Calculated properties

compound	symmetry	theory	atomic volume [Å³ per atom]	measured
TiMgO3 perovskite	Pnma, orthorhombic	SevenNet-0 (machine-learned potential)	10.1	TiMgO3 (R-3): volume 10.25 Å³/atom (diffraction)
ilmenite-type LiNbO3	R-3	SevenNet-l3i5+D3(BJ) (machine-learned potential)	11.2	volume 11.26 Å³/atom (diffraction)